First-principles data

CuVO3 (Im-3) (-0.8% biaxial strain in the (111) plane) was studied in r2SCAN, where its cell volume per atom equals 9 Å³/atom. Pb3SeSI2 (Cm) was studied in HSE06, where its cell volume per atom equals 37 Å³/atom. Within r2SCAN, ordered Mg0.8Zn0.2Te (R3m) is found to have an electron effective mass m* of 0.19 m0. C12Cl8N4O2 (C2/m) was studied in SevenNet-l3i5+D3(BJ) (machine-learned potential) (remark: without LO-TO splitting), where its highest-frequency Γ mode without LO–TO splitting equals 1665 cm⁻¹. Within LDA, Zn6InO8 (Fm-3m) (on the lattice of Cu6InO8) (remark: doubtful: the average over energy may be far from the value at the Fermi level itself, and can even change the other way) is found to have a D(E) averaged from about 0.4 eV below to about 0.4 eV above E_F of 0.298 states/eV per atom. Within r2SCAN, TiRh (P4/mmm) (+2% biaxial strain in the (001) plane) (remark: doubtful) is found to have an E_strain of 6.057 meV/atom. BaZn2As2 (P-3m1) was studied in PBEsol, where its cell volume per atom equals 23 Å³/atom. When BaZn2As2 (Pnma) is measured, the volume is 23.19 Å³/atom (diffraction). A 2D sheet of CrAsS4 was studied in PBEsol, where its net spin moment equals 0.3 Bohr magnetons per atom. Mn5Ni (Amm2) (uniaxial ε_[010] = +3%, ε_⊥ = 0) was studied in SevenNet-0 (machine-learned potential), where its E_strain equals 7.847 meV/atom and its axial stress under uniaxial loading (tensile positive) equals 7.382 GPa. Within HSE06, In2B2As3Sb (Fmm2) is found to have a D(E) averaged from about 0.2 eV below to about 0.2 eV above E_F of 0.011 states/eV per atom. Y6RuO12 (R-3) was studied in r2SCAN, where its D(E) averaged from about 0.4 eV below to about 0.4 eV above E_F equals 0.287 states/eV per atom, its spin polarization near E_F equals 67.82 % and its maximum local spin moment equals 1.524 Bohr magnetons. Within HSE06+D3(BJ), C10H4Br2N4S4 (P21/c) (pressurized to 3 GPa) is found to have a computed VBM–CBM gap of 1.9 eV. Within r2SCAN, V2PtAuNi8 (P-4m2) (remark: doubtful: it includes the strain energy of another functional's geometry) is found to have a formation energy from the elements of -0.1 eV atom⁻¹. Within MACE-MPA-0 (machine-learned potential), Ca3Zn2Ga (P-3m1) is found to have a G_VRH of 23.70 GPa, an E_VRH of 56.53 GPa, an elastic constant C11 of 65.29 GPa, an elastic constant C12 of 15.33 GPa, an elastic constant C13 of 11.51 GPa and an elastic constant C33 of 68.72 GPa. Within HSE06, CaVSe3 (Pnma) is found to have a cell volume per atom of 22 Å³/atom. Hf2Ni3CuAl2 (P3m1) (at 3 GPa) was studied in OFR2, where its D(E) averaged from about 0.2 eV below to about 0.2 eV above E_F equals 0.399 states/eV per atom.